RPBE predicts that BaSrHfZrO$_{6}$ in No. 10 (at 2 GPa) has a theoretical band gap of 3.32 eV.
DFT (PBEsol) gives In$_{2}$GaAsSb$_{2}$ in No. 44 (+1.2% biaxial strain in the (010) plane) a theoretical band gap of 0.00 eV.
DFT (r2SCAN) gives B$_{2}$AsSb in No. 160 a theoretical band gap of 0.82 eV.
DFT (r2SCAN) gives YSc$_{5}$N$_{6}$ in No. 47 (-1.6% biaxial strain in the (001) plane) a theoretical band gap of 0.26 eV.
DFT (PBE) predicts that ordered Hf$_{0.4}$Ti$_{0.6}$N in No. 166 (-0.5% uniaxial strain along [0001]) has a theoretical band gap of 0.00 eV.
DFT (PBE) gives Ag$_{5}$CuSn$_{2}$ in No. 25 (+1.5% biaxial strain in the (001) plane) a theoretical band gap of 0.00 eV.
rev-vdW-DF2 predicts that ordered GeS$_{0.25}$Se$_{0.75}$ in No. 6 (+3.6% biaxial strain in the (001) plane, other dimensions held) has a theoretical band gap of 0.95 eV. As measured, GeS0.25Se0.75 (alloy, Pnma) has a band gap of 1.27 eV (nanostructure, diffuse reflectance).
LDA (VWN) gives ordered In$_{0.5}$Ga$_{0.5}$P in No. 115 (on the lattice of InGaAs2) (remark: doubtful: the gap is so narrow that the bands may be crossed or inverted) a theoretical band gap of 0.09 eV. Measurements on unstrained In0.5Ga0.5P (alloy, F-43m) find a band gap of 1.9 eV (298 K, direct, random alloy (disordered Ga/In)).
DFT (PBEsol) predicts that rutile HfO2 in P42/mnm has a theoretical band gap of 3.89 eV. When HfO2 (monoclinic, P21/c) is measured, the band gap is 6.0 eV (approximate).
HSE06@PBE predicts that ordered AlAs$_{0.5}$Sb$_{0.5}$ in No. 160 (-1.5% biaxial strain in the (0001) plane) has a theoretical band gap of 1.04 eV.
LDA (VWN) gives berndtite (SnS$_{2}$) in No. 164 (+2.4% biaxial strain in the (0001) plane, other dimensions held) a theoretical band gap of 0.90 eV. Experimentally, unstrained SnS2 (hexagonal, P-3m1) has a band gap of 2.3 eV.
DFT (PBE) gives Ba4BiSb in I4mm a theoretical band gap of 0.00 eV.
DFT (PBE) predicts that Mg6WSO12 in R-3 has a theoretical band gap of 3.05 eV.
LAK predicts that Zn3SSeTe in Imm2, #44 has a theoretical band gap of 2.03 eV.
DFT (PBE) predicts that Ti$_{6}$AlSiC$_{4}$ in No. 187 (+2% uniaxial strain along [1-100]) has a theoretical band gap of 0.00 eV.
GW (G0W0 from PBE) predicts that rhombohedral Bi$_{2}$Se$_{3}$ has a theoretical band gap of 0.40 eV. Measurements on it find a band gap of 0.2 eV (trigonal layered, optical measurement).
DFT (PBEsol) gives CsO3Cl in Pnma (+1.2% biaxial strain in the (001) plane) a theoretical band gap of 5.55 eV.
LAK gives AuAg$_{2}$Cu$_{2}$In$_{7}$ in No. 3 (at 4 GPa) a theoretical band gap of 0.00 eV.
HSE06@PBE predicts that SnHfO$_{2}$S in No. 123 (at 4 GPa) has a theoretical band gap of 1.16 eV.
DFT (r2SCAN) gives ordered Mg$_{0.75}$Zn$_{0.25}$O in No. 8 a theoretical band gap of 2.75 eV.
DFT (PBE) gives ordered Sn$_{0.2}$Si$_{0.8}$C in No. 156 (+1% biaxial strain in the (11-20) plane) a theoretical band gap of 0.57 eV.
SCAN gives a free-standing 2D crystal of CdCl$_{2}$ a theoretical band gap of 4.61 eV.
DFT (PBE) gives SnGe$_{2}$SiO$_{8}$ in No. 35 a theoretical band gap of 1.77 eV.
DFT-LDA predicts that InNbO$_{2}$S$_{2}$ in No. 4 has a theoretical band gap of 1.44 eV.
PBE+D3(BJ) predicts that CuInBr$_{4}$ in No. 156 has a theoretical band gap of 0.00 eV.
RPBE predicts that Ga in No. 64 (-2.4% biaxial strain in the (001) plane) has a theoretical band gap of 0.00 eV. Measurements on unstrained Ga (Cmce) find a band gap of 0 eV (a metal, no gap).
rev-vdW-DF2 gives PtMoS4 in P-3m1 (on the lattice of PtMoSe4) a theoretical band gap of 0.00 eV.
DFT (r2SCAN) gives wurtzite InN (+1% biaxial strain in the (0001) plane) (remark: doubtful: the gap is so narrow that the bands may be crossed or inverted) a theoretical band gap of 0.06 eV. Experiment gives unstrained InN (wurtzite, P63mc) a band gap of 0.7 eV (298 K, approximate).
PBE+D3 gives demicheleite-(Br) (BiSBr) in Pnma (-1.5% biaxial strain in the (100) plane) a theoretical band gap of 1.79 eV. Measurements on unstrained BiSBr (Pnma) find a band gap of 1.95 eV (experimental value quoted from Springer Materials).
DFT (PBEsol) gives a free-standing 2D crystal of ordered Bi$_{2}$S$_{0.5}$Se$_{2.5}$ a theoretical band gap of 0.79 eV.
DFT-LDA gives Pb2ZrTiO6 in P4/mmm a theoretical band gap of 1.54 eV.
HSE06@PBE predicts that a free-standing 2D crystal of ordered AlSe$_{0.75}$S$_{0.25}$ has a theoretical band gap of 2.70 eV.